DFT results

Compound	Symmetry	Case	observed	Functional	Remark	Result
K2PdS2	Immm	-	-	RS-DDH	-	calculated minimum vertical band gap 3.095 eV
GaB3N2P2	-	free-standing 2D crystal, uniaxial strain of +2% in the sheet plane, transverse to the shortest primitive vector, no Poisson relaxation	-	hybrid DFT (HSE06)	doubtful	ionisation energy 5.78 eV
wurtzite HgTe	P63mc	-	HgTe (F-43m): band gap = 0 eV (a semimetal, at an unstated temperature)	HSE03	-	calculated band-gap energy 0.00 eV
C12H4F4Cl2O2	P-1	at p = 4 GPa	-	M06-SX	-	calculated minimum vertical band gap 2.546 eV